Crystal; Symmetry; experiment; Functional; Result
monoclinic CoS2O7; C2; -; r2SCAN+U; "largest atom-resolved magnetic moment 2.66 Bohr magnetons; μ_0M 0.00 T; energy change from FM to the most stable non-FM ordering -3 meV per magnetic atom"
rhombohedral AlCaGeH; R-3m; -; HSE06 hybrid DFT; theoretical band gap E_g 0.58 eV
tetragonal TcF4; I-42m; -; HSE06 hybrid DFT; theoretical band gap E_g 3.99 eV
Hg3Au2S4; Pban; -; r2SCAN+rVV10; "crystallographic density D_x 8.22 g/cm^3; formation energy ΔE_cp relative to the most competing phases 52 meV/atom; crystal binding energy relative to isolated atoms 2.60 eV/atom"
tetragonal LiBO2; P4_12_12; LiBO2 (P21/c): optical gap 7.56 eV (vacuum-UV transmission cutoff); HSE06 hybrid DFT; theoretical direct gap E_g^dir 9.61 eV
monoclinic CsAs3F10; P2_1; -; r2SCAN meta-GGA; "crystallographic density D_x 3.39 g/cm^3; crystal binding energy relative to isolated atoms 3.70 eV/atom"
triclinic AlBiSiO5; P-1; -; DFT (PBE); magnetization M 0.00 μB/atom
tetragonal InCuBaP2; I-4m2; -; HSE06 hybrid DFT; theoretical band gap E_g 0.73 eV
monoclinic InCu2NaI6; C2; -; r2SCAN+rVV10; "crystallographic density D_x 5.18 g/cm^3; formation energy ΔE_cp relative to the most competing phases 41 meV/atom; crystal binding energy relative to isolated atoms 2.63 eV/atom"
Y2Zn2InH2; P4bm; -; r2SCAN meta-GGA; "crystallographic density D_x 6.09 g/cm^3; crystal binding energy relative to isolated atoms 3.14 eV/atom; density of states at the Fermi energy 0.265 per eV per atom"
orthorhombic Au2O3; Fdd2; -; r2SCAN+rVV10; magnetization M 0.00 μB/atom
monoclinic AlBS3; C2/c; -; HSEsol; magnetization M 0.00 μB/atom